BEEF-vdW, Reuss's bound, as under hydrostatic pressure gives rhombohedral Sb (space group R-3m) a bulk modulus of 18 GPa. In the lab, it shows a bulk modulus of 40.4 GPa (piston-cylinder compression).
revTPSS gives chalcopyrite ZnSiP2 (space group I-42d) a bulk modulus of 89 GPa. Experiment gives it a bulk modulus of 97.5 GPa (powder).
vdW-DF3-opt2 gives SrIn₂As₂ (space group P6₃/mmc, No. 194) a bulk modulus of 47 GPa.
r²SCAN0 gives Eu (space group Im3̄m, No. 229) a bulk modulus of 13 GPa. Experimentally, Eu (bcc, Im-3m) has a bulk modulus of 8.3 GPa (300 K).
r²SCAN+D4 predicts that ZB InAs has a bulk modulus of 59 GPa. When InAs (F-43m) is measured, the bulk modulus is 58 GPa.
optB88-vdW gives chalcopyrite CuAlS₂ a bulk modulus of 82 GPa. As measured, CuAlS2 (I-42d) has a bulk modulus of 99 GPa (chalcopyrite).
r²SCAN+D4 gives fluorite ThO₂ a bulk modulus of 203 GPa. Experimentally, ThO2 (Fm-3m) has a bulk modulus of 196 GPa (fluorite, 298 K).
RPBE gives scheelite LiYF₄ a bulk modulus of 69 GPa. As measured, it has a bulk modulus of 81 GPa (Voigt average of ultrasonic elastic constants).
HSEsol predicts that K (space group Im-3m) has a bulk modulus of 4 GPa. Measurements on it find a bulk modulus of 3.18 GPa (bcc).
HSE06 predicts that cubic NiCr₂O₄ has a bulk modulus of 198 GPa. Experiment gives NiCr2O4 (I41/amd) a bulk modulus of 183 GPa (powder, 300 K, synchrotron XRD in helium-loaded diamond-anvil cell).
optB86b-vdW predicts that alpha-Sn (space group Fd-3m) has a bulk modulus of 39 GPa. In experiments on it, the bulk modulus is 43 GPa (diamond cubic (alpha)).
LAK gives CaB₆ (space group Pm3̄m, No. 221) a bulk modulus of 155 GPa. Measurements on it find a bulk modulus of 170 GPa (powder, synchrotron XRD in a diamond anvil cell at room temperature).
r²SCAN+U gives UO₂ (space group Fm3̄m, No. 225) a bulk modulus of 204 GPa. As measured, UO2 (Fm-3m) has a bulk modulus of 207 GPa (uraninite, isothermal, static compression).
LAK predicts that KCN (space group Pmmn) has a bulk modulus of 20 GPa. Measurements on KCN (NaCl type, Fm-3m) find a bulk modulus of 14.3 GPa.
r²SCAN gives rock-salt YbS a bulk modulus of 68 GPa. When it is measured, the bulk modulus is 72 GPa.
OFR2 gives NbN (space group Fm3̄m, No. 225) a bulk modulus of 328 GPa. When it is measured, the bulk modulus is 319 GPa (on a polycrystal).
PBE gives zinc-blende CdTe (space group F4̄3m, No. 216) a bulk modulus of 35 GPa. When CdTe (F-43m) is measured, the bulk modulus is 42.5 GPa (zincblende, ultrasonic).
r²SCAN gives NaBrO₃ (space group P2₁3, No. 198) a bulk modulus of 33 GPa. Experiment gives it a bulk modulus of 29.71 GPa (cubic, single crystal, 300 K, Hill average of single-crystal constants, adiabatic, ultrasonic pulse).
revPBE, Reuss's bound, as under hydrostatic pressure gives monoclinic LaPO₄ a bulk modulus of 85 GPa. As measured, LaPO4 (P21/c) has a bulk modulus of 99 GPa (monazite).
OFR2 predicts that rock-salt YbTe has a bulk modulus of 41 GPa. Measurements on it find a bulk modulus of 46 GPa (powder, high-pressure X-ray diffraction).
PBEsol, Reuss's bound at 300 K, on the crystal relaxed again in that gives LaNiO₂ (space group P4/mmm, No. 123) a bulk modulus of 154 GPa.
PBE+D3 gives frankdicksonite (BaF₂) a bulk modulus of 57 GPa. Experiment gives BaF2 (Fm-3m) a bulk modulus of 56.82 GPa (298 K, isothermal).
r²SCANh gives Bi₂Ge₃O₉ (space group P6₃/m, No. 176) a bulk modulus of 50 GPa.
r²SCAN+D3 predicts that paraelectric SbSI has a bulk modulus of 20 GPa.
B3LYP predicts that pyrite-type MnS₂ has a bulk modulus of 60 GPa. Experimentally, it has a bulk modulus of 76 GPa (hauerite, static compression).
r²SCAN0, Reuss's bound, as under hydrostatic pressure predicts that titanite (CaTiSiO₅) (space group C2/c, No. 15) has a bulk modulus of 140 GPa. As measured, it has a bulk modulus of 131.4 GPa (titanite A2/a, isothermal, high-pressure A2/a phase, fit to data above 3.6 GPa, K' fixed at 4, high-pressure X-ray diffraction).
PBE gives L10 TiAl a bulk modulus of 114 GPa. Experimentally, TiAl (γ, P4/mmm) has a bulk modulus of 110 GPa (298 K).
r²SCAN predicts that alpha-WB (space group I4₁/amd, No. 141) has a bulk modulus of 364 GPa. In experiments on it, the bulk modulus is 381 GPa (powder, radial X-ray diffraction in a diamond anvil cell to 36 GPa).
r²SCAN+D3 gives crocoite (PbCrO₄) (remark: D3 may have made this false) a bulk modulus of 53 GPa. Measurements on it find a bulk modulus of 57 GPa (powder, 295 K, X-ray diffraction in a diamond cell).
r²SCAN0, Reuss's bound, as under hydrostatic pressure predicts that siderite (FeCO₃) has a bulk modulus of 125 GPa. In experiments on it, the bulk modulus is 117 GPa (calcite structure, powder, 300 K, high-pressure XRD).
AM05 predicts that Cr₂GeC MAX phase (space group P6₃/mmc, No. 194) has a bulk modulus of 223 GPa. Experiment gives it a bulk modulus of 169 GPa (powder, synchrotron XRD in a diamond anvil cell to 48 GPa).
PET-OMat, Reuss's bound at 300 K, on a structure that the potential relaxed and DFT didn't predicts that hcp Sc has a bulk modulus of 49 GPa. Experiment gives it a bulk modulus of 56.9 GPa.